Simulation summary

Formula, Symmetry, Case, Method, Remark, Magnetic moment [Bohr magnetons per atom], experiment
VHf2NbO8, "I-4, No. 82", -, r2SCAN meta-GGA, -, 0.2, -
TiVO4, "I-4m2, No. 119", "(100) surface, d_slab = 3.7 Å", DFT (PBE), -, 0.1, -
face-centered cubic Co, -, -, WC, -, 1.6, "saturation moment per atom 1.74 μB (fcc, saturation magnetization)"
TiBiFeRuO6, "R3, No. 146", -, HSE06 hybrid DFT, -, 0.5, -
CoFe, "Cmmm, No. 65", "(100) surface, d_slab = 8.3 Å", WC, -, 2.2, -
NiTiO2Br2, "Pmm2, No. 25", -, LDA+U, -, 0.3, -
NiCoPd, P3m1, -, DFT (PBE), -, 0.9, -
VO2(R), -, "(001) surface, d_slab = 4.3 Å", r2SCAN meta-GGA, -, 0.1, -
FeCoNiAl, "P4mm, No. 99", -, DFT (PBEsol), -, 1.1, -
MnFe3, "Cmmm, No. 65", "(010) surface, d_slab = 5.9 Å", PW91, doubtful, 2.0, -
FeNiB2, "Pmc21, No. 26", "(010) surface, d_slab = 7.8 Å", r2SCAN meta-GGA, -, 0.5, -
Fe2CoPd, P4/mmm, "(110) surface, 5.7 Å film", DFT (PBEsol), -, 2.0, -
FeCo3, -, "(001)-oriented slab, slab thickness ca. 8 Å, Miller indices {111} in the underlying cubic lattice, Cu substitution at the outermost Fe positions", vdW-DF-cx, -, 1.2, -
NiCu, -, "(001)-oriented slab, slab thickness ca. 8 Å, Miller indices {311} in the underlying cubic lattice, Ag substitution at the outermost Cu positions", DFT-LDA, -, 0.1, -
CeNiAs, P63/mmc, "(11-20) surface, 6.1 Å film", DFT (PBEsol), -, 0.2, -
VNbO4, "Imm2, No. 44", "(100) surface, d_slab = 4.0 Å", optB88-vdW, -, 0.3, -
Na3MnCAsO7, "P21/m, No. 11", -, r2SCAN meta-GGA, -, 0.4, -
CrIr3Si4, "R3, No. 146", -, r2SCAN meta-GGA, -, 0.1, -
BaSrMnSnO6, "P3m1, No. 156", -, PBEsol+U, -, 0.3, -
MnPd4Zn, P21/m, -, DFT-LDA, not the ground state, 0.8, -
Ni, "Fm-3m, No. 225", "(311) surface, d_slab = 9.4 Å", r2SCAN meta-GGA, -, 0.8, -
MnAu2Al, Fm-3m, "(110) surface, 9.0 Å film", DFT (PBE), -, 1.0, -
CrCl3, P3212, -, rev-vdW-DF2, -, 0.8, "CrCl3 (rhombohedral low-temperature phase, R-3): saturation moment per atom 0.75 μB (in a saturating field, 2 K, magnetization)"
Fe2Co2PdPtMn2, R3m, -, DFT (PBE), -, 2.1, -